Simulation summary

Formula; Symmetry; Theory; Result; experiment
Sr3HfO5; Pmc21; r2SCAN meta-GGA; energy of formation -3.29 eV per atom; -
CuCrTiO4; Cm; r²SCAN+U; "largest atomic moment 2.42 μB; magnetisation 0.00 T; lead of parallel spins over the best other order -26 meV per magnetic atom"; -
Nb4C3N; R-3m; r2SCAN meta-GGA; net moment 0.00 μB per atom; -
Mn2SnGe; Imm2; r2SCAN meta-GGA; net moment 0.00 μB per atom; -
Fe₃Ni₂₄Ge₅; Pm3̄m, cubic; r2SCAN meta-GGA; volume 11.0 Å³ per atom; -
Mg₂AsBr; I4̄2d, tetragonal; HSE06 hybrid DFT; volume 28.7 Å³ per atom; -
CdTh₅Se₄; I4/m, tetragonal; r²SCAN+rVV10; volume 27.1 Å³ per atom; -
Bi₂MgSnO₈; Imm2, orthorhombic; r²SCAN+rVV10; energy of formation -1.55 eV per atom; -
Ta2VBi; I4/mcm; r²SCAN+rVV10; "density 13.91 g/cm³; energy above competing phases 287 meV/atom; cohesive energy 5.81 eV/atom; states at Fermi level 0.80 per eV per atom"; -
Cu₂P₂O₇; P1̄, triclinic; r²SCAN+rVV10; volume 10.8 Å³ per atom; Cu2P2O7 (C2/m): volume = 10.91 Å³/atom (diffraction)
Be4NiO5; Pmn21; r2SCAN meta-GGA; "largest atomic moment 1.56 μB; magnetisation 0.00 T; lead of parallel spins over the best other order -95 meV per magnetic atom"; -
TbZrVO₆; P1̄, triclinic; r2SCAN meta-GGA; volume 13.0 Å³ per atom; -